W2Mg3 in Fmmm, no. 69; PBE; average DOS within approximately ±0.2 eV of the Fermi level 0.481 states/eV per atom
AuPTe2O8 in P2, no. 3; HSE06@PBE; theoretical band gap 1.11 eV
wurtzite aluminum nitride; HSE06; theoretical band gap 5.34 eV; vs experimental value: band gap = 6.2 eV (wurtzite, 300 K, direct)
PbPtS4 in P-3m1, on the lattice of SnPtS4; PBE+D3(BJ); frequency of the lowest Γ-point optical mode (negative values denote imaginary frequencies) 28.88 cm^-1
FeIr2Ni4Ge in P4/mmm, -1.5% biaxial strain in the (100) plane; PBE; total magnetic moment per atom 0.68 μ_B/atom
InBN2 in P3m1, no. 156; HSE06; theoretical band gap 1.84 eV
Cu2WS4 in P-42m; PBE0; theoretical min. direct gap 3.316 eV
ordered WS0.5Se1.5 in P3m1, no. 156; PBEsol (remark: doubtful: it includes the strain energy of another functional's geometry); formation enthalpy -0.67 eV/atom
ordered Nb0.75Ta0.25O2 in C222, no. 21; LDA (remark: doubtful: it includes the strain energy of another functional's geometry); formation enthalpy -2.96 eV/atom
ScGe2GaTe5 in P3m1; r2SCAN; average DOS within approximately ±0.2 eV of the Fermi level 0.383 states/eV per atom
high quartz (silica), +2% biaxial strain in the (11-20) plane; PET-OMat-S (machine-learned potential); energy difference ΔE with respect to the unstrained lattice 7.354 meV atom⁻¹; half-trace of the in-plane stress tensor (compression negative) 4.205 GPa
HfVN2F2 in Pm, no. 6; HSE03; maximum site-projected spin moment 0.920 μ_B
Pd3Ag3Sn2 in Pmm2, no. 25, -0.8% biaxial strain in the (100) plane; PET-MAD-S 1.6 (machine-learned potential); V/N 17.2 Å³ per atom
beta-H2CdO2, +0.5% biaxial strain in the (0001) plane; GW (G0W0 from PBE); theoretical min. direct gap 3.978 eV
KNa2AsO4 in I-42m, no. 121, on the lattice of KAg2AsO4; PBEsol; harmonic average of the effective mass of holes over crystal directions 3.731 m0; Voigt–Reuss–Hill shear modulus 21.97 GPa; Young's modulus (Voigt–Reuss–Hill average) 55.98 GPa; C11 94.56 GPa; C12 11.70 GPa
hexagonal close-packed lead; EAM (force field); V/N 30.4 Å³ per atom; vs experimental value: volume = 29.31 Å³/atom (diffraction)
FePd in P63/mmc, +2% biaxial strain in the (0001) plane; MEAM (force field); energy difference ΔE with respect to the unstrained lattice 9.246 meV atom⁻¹; half-trace of the in-plane stress tensor (compression negative) 5.123 GPa
HfMoN2 in P-3m1, no. 164, -1% biaxial strain in the (11-20) plane; PBE (remark: doubtful); mean carrier speed at the Fermi energy 3.394 10⁵ m/s
aluminum niobate in Cmmm, no. 65, +2% biaxial strain in the (001) plane, other dimensions held; GW (G0W0 from PBEsol); theoretical band gap 2.94 eV
BaAlSi in P-6m2, -1% biaxial strain in the (0001) plane; PET-OMAD-S (machine-learned potential); energy difference ΔE with respect to the unstrained lattice 2.145 meV atom⁻¹; half-trace of the in-plane stress tensor (compression negative) -1.330 GPa
ordered CdS0.5Se0.5 in P-6m2, no. 187, +1.2% biaxial strain in the (0001) plane; PBEsol+D3(BJ); V/N 21.0 Å³ per atom
zinc metatitanate in Pna21, no. 33; PBE; frequency of the lowest Γ-point optical mode (negative values denote imaginary frequencies) 60.58 cm^-1
SrSbP in P4/nmm, no. 129, +2.4% biaxial strain in the (001) plane, other dimensions held; PET-MAD-S 1.6 (machine-learned potential); energy difference ΔE with respect to the unstrained lattice 12.81 meV atom⁻¹; half-trace of the in-plane stress tensor (compression negative) 2.771 GPa
PdCd7 in Pmm2, no. 25; PBEsol; density 9.610 g/cm^3; average distance from each atom to its closest neighbor 2.913 Å; unit-cell edge length a 3.086 Å; lattice constant b 4.692 Å; unit cell dimension c 10.66 Å; avg. NN distance at the Cd site (12 neighbors) 3.028 Å
LaYTaNbO8 in P2, no. 3; MACE-MPA-0 (machine-learned potential) (remark: without LO-TO splitting); highest optical phonon frequency at Γ 756 cm^-1
CuO, sheet; PBE; E_vac − E_F 4.87 eV
ZrB2 in P6/mmm, on the lattice of TaB2; r2SCAN; theoretical band gap 0.00 eV
ZrReS2Te2 in P-6m2, no. 187; r2SCAN+rVV10; average DOS within approximately ±0.2 eV of the Fermi level 0.907 states/eV per atom
orthorhombic BTO; PBEsol; unit-cell edge length a 3.961 Å; lattice constant b 5.684 Å; unit cell dimension c 5.706 Å; density 6.028 g/cm^3; average distance from each atom to its closest neighbor 2.071 Å; shortest center-to-vertex distance in the Ti coordination polyhedron 1.867 Å; vs experimental value: a = 3.99, b = 5.669, c = 5.682 Å (diffraction, on the paper's own axes); BaTiO3 (perovskite, P4mm): density = 6.02 g/cm³
ordered Ge0.5Si0.5O2 in C2, no. 5, -3.6% biaxial strain in the (001) plane; PBE; unit-cell edge length a 4.863 Å; lattice constant b 8.662 Å; unit cell dimension c 8.623 Å; density 3.013 g/cm^3; average distance from each atom to its closest neighbor 1.657 Å; shortest center-to-vertex distance in the Ge coordination polyhedron 1.741 Å
Ti3VC2N2 in R-3m, no. 166, +1.6% uniaxial strain along [0001], other dimensions held; PBE; average DOS within approximately ±0.2 eV of the Fermi level 0.416 states/eV per atom; energy difference ΔE with respect to the unstrained lattice 3.784 meV atom⁻¹; applied uniaxial stress (σ > 0 for tension) 7.990 GPa
FePtNi in P3m1, no. 156, -1% biaxial strain in the (0001) plane; r2SCAN; total magnetic moment per atom 1.34 μ_B/atom